Calculated properties

Experiment gives BeH2 (amorphous) a formation enthalpy of -19 kJ/mol. AM05 predicts that alpha-beryllium hydride in Ibam has an E_f of 0.02 eV per atom.
HSE06 hybrid DFT predicts that BaMnO3 in P63mc (on the r2SCAN+U structure) (remark: on the structure from r²SCAN+U) has an ion-clamped dielectric constant of 4.54.
Measurements on CuInS2 (I-42d) find a = 5.51, c = 11.06 Å (experimental value quoted from Hahn et al.). vdW-DF2 gives chalcopyrite CuInS2 in I-42d an a-axis lattice constant of 5.745 Å and a lattice parameter c of 11.572 Å.
r²SCAN+rVV10, corrected for spin-orbit coupling gives eulytine-type bismuth germanate an E_f of -1.55 eV per atom.
As measured, CsSnCl3 (Pm-3m) has a band gap of 2.83 eV (cubic perovskite, powder, 300 K, UV-visible diffuse reflectance). G0W0@r²SCAN predicts that cubic perovskite cesium tin trichloride (after r2SCAN+rVV10 structural relaxation) has a calculated lowest direct bandgap of 2.00 eV.
In experiments on CoSi (P213), the formation enthalpy is -100.4 kJ/mol, or -0.5203 eV/atom (298 K). optB86b-vdW gives B20 cobalt monosilicide an E_f of -0.60 eV per atom.
PBE0 gives half-Heusler HfCoSb an E_f of -0.62 eV per atom.
When Co2B (I4/mcm) is measured, a = 5.016, c = 4.22 Å (CuAl2 type, X-ray powder diffraction). vdW-DF3-opt2 gives dicobalt boride (Co2B) in I4/mcm an a-axis lattice constant of 4.924 Å and a lattice parameter c of 4.230 Å.
vdW-DF3-opt2 gives Nb4AlC3 in P63/mmc an E_f of -0.64 eV per atom.
Experimentally, Mo5Si3 (I4/mcm) has a = 9.648, c = 4.908 Å (powder XRD). OFR2 gives tetragonal pentamolybdenum trisilicide an a-axis lattice constant of 9.616 Å and a lattice parameter c of 4.876 Å.
Measurements on BeAl2O4 (Pnma) find a = 9.396, b = 5.471, c = 4.424 Å (298 K, diffraction, on the paper's own axes). HSE06 hybrid DFT predicts that BeAl2O4 in Pnma has an a-axis lattice constant of 9.395 Å, a unit-cell parameter b of 5.469 Å and a lattice parameter c of 4.419 Å.
In experiments on YIr (Pm-3m), the volume is 19.65 Å³/atom (diffraction). HSEsol gives B2 YIr in Pm-3m a V/N of 19.3 Å³/atom.
Experiment gives TiO2 (P42/mnm) a bulk modulus of 209 GPa (rutile, ultrasonic). revPBE gives rutile titanium dioxide a K0 of 194 GPa.
Experiment gives AgGaS2 (I-42d) a = 5.75, c = 10.29 Å (chalcopyrite, 298 K). r2SCAN meta-GGA predicts that tetragonal silver thiogallate has a lattice parameter c of 10.392 Å.
Experimentally, MnPS3 (C2/m) has a = 6.077, b = 10.524, c = 6.796 Å (on the paper's own axes). PBE+U gives manganese phosphorus trisulfide (MnPS3) in C2/m an a-axis lattice constant of 6.147 Å, a unit-cell parameter b of 10.645 Å, a lattice parameter c of 7.798 Å and a lattice parameter β of 105.01 degrees.
DFT-LDA predicts that lutetium nickel borocarbide (LuNi2B2C) in I4/mmm has a V/N of 10.0 Å³/atom.